Computed values

When unstrained CaO (Fm-3m) is measured, the highest zone-centre phonon is 295 cm⁻¹ (infrared dielectric response).
Task: estimate the DFT-PBEsol result for rock-salt CaO (Fm$\bar{3}$m, No. 225) ((110) in-plane biaxial strain of -2%) (remark: without LO-TO splitting).
Answer: top optical phonon 327 cm-1

Q: What does DFT-r2SCAN give for MgZn$_{3}$Se$_{2}$Te$_{2}$ (P3m1, No. 156) ((0001) in-plane biaxial strain of -1.2%)?
A: The lowest optical phonon at the zone centre (negative if imaginary) is 31.07 cm⁻¹.

Q: What does PET-OMAD-S (machine-learned potential) give for NbHfTaC$_{3}$ (Imm2, No. 44)?
A: The volume is 11.3 Å³/atom.

Task: estimate the DFT-PBEsol result for BaLi$_{2}$Te$_{2}$ (I4/mmm, No. 139) (remark: doubtful).
Answer: static permittivity 17.1

Task: estimate the DFT-r2SCAN result for Ta$_{6}$CSb (R$\bar{3}$, No. 148).
Answer: volume 17.0 Å³/atom

Q: What does DFT-r2SCAN give for TiCoNi (Imma, No. 74) (remark: doubtful)?
A: The net moment is 0.22 μB/atom.

Q: What does OFR2 give for Cs$_{2}$OsO$_{2}$F$_{4}$ (C2/m, No. 12)?
A: The volume is 18.1 Å³/atom.

Q: What does DFT-r2SCAN give for HfZr$_{2}$Al (P4/mmm, No. 123)?
A: The phonon-limited resistivity at 300 K is 37.2 μΩ cm.

Task: estimate the r2SCAN+D3(BJ) result for H$_{2}$InF$_{5}$ (P1, No. 1).
Answer: energy of formation -2.19 eV/atom

Q: What does DFT-HSE06 give for Mg$_{2}$La$_{2}$Pd (I4/mmm, No. 139) ((001) in-plane biaxial strain of +3%) (remark: without LO-TO splitting)?
A: The top optical phonon is 207 cm-1.

Task: estimate the PET-OMAD-S (machine-learned potential) result for Pt$_{2}$AgZn (Pmmm, No. 47).
Answer: bulk modulus 180 GPa

Task: estimate the r2SCAN+SOC result for W$_{2}$N (Pnnm, No. 58).
Answer: volume 12.2 Å³/atom

Task: estimate the DFT-r2SCAN result for Na$_{5}$BrI$_{4}$ (I4/mmm, No. 139).
Answer: mean electron mass 0.30 m_e

Task: estimate the DFT-PBEsol result for Ag$_{2}$ZnSn (Cmmm, No. 65) (remark: without LO-TO splitting).
Answer: top optical phonon 164 cm-1

Task: estimate the rVV10 result for TaZrS3Te (P3m1) (remark: doubtful).
Answer: density of states within about 0.2 eV of the Fermi level 0.605 states/eV per atom

Task: estimate the DFT-HSE06 result for FeB (P-6m2) (remark: without LO-TO splitting).
Answer: top optical phonon 649 cm-1

Q: What does DFT (LDA) give for tetragonal BaPdSiGe2 (I4mm)?
A: The calculated band gap is 0.00 eV.

Task: estimate the DFT-PBEsol result for BaAl$_{2}$Te$_{4}$ (I422, No. 97).
Answer: energy of formation -0.86 eV/atom

Q: What does r2SCAN+rVV10 give for Hf$_{2}$ZrSnSe$_{6}$S$_{2}$ (C2, No. 5)?
A: The energy of formation is -1.30 eV/atom.

Q: What does GAM give for Al$_{6}$GaN$_{3}$As$_{4}$ (R3m, No. 160)?
A: The density of states within about 0.4 eV of the Fermi level is 0.065 states/eV per atom.

Task: estimate the DFT-HSE06 result for LaAuZn2Sn (I4mm).
Answer: lowest optical phonon at the zone centre (negative if imaginary) 41.32 cm⁻¹

Q: What does PET-OMAD-S (machine-learned potential) give for Zr$_{6}$Si$_{2}$Al (P$\bar{6}$2m, No. 189)?
A: The volume is 19.7 Å³/atom.

Task: estimate the DFT-r2SCAN result for ZnGa4P4S (R3m).
Answer: hole mass (harmonic mean over directions) 0.281 m_e

Task: estimate the DFT-r2SCAN result for SrScPt$_{2}$Zn (F222, No. 22).
Answer: density of states within about 0.4 eV of the Fermi level 0.524 states/eV per atom